Calculated properties

We ran PBEsol on CaSb2RuO6 (#146) ([0001] axis strained uniaxially by -3%) and found that its volume is 13.7 Å³/atom. In experiments on unstrained MnGa2Se4 (defect chalcopyrite, I-4), a = 5.677, c = 10.761 Å. When defect chalcopyrite manganese gallium selenide ([001] axis strained uniaxially by +1%) is calculated with HSE06, the a-axis length is 5.722 angstrom, the lattice constant c is 10.96 angstrom, the volumetric mass density is 4.722 g cm⁻³, the average distance from each atom to its closest neighbor is 2.445 angstrom, the minimum first-shell distance around Ga is 2.424 angstrom and the maximum distance from Ga to its first-shell neighbors is 2.424 angstrom.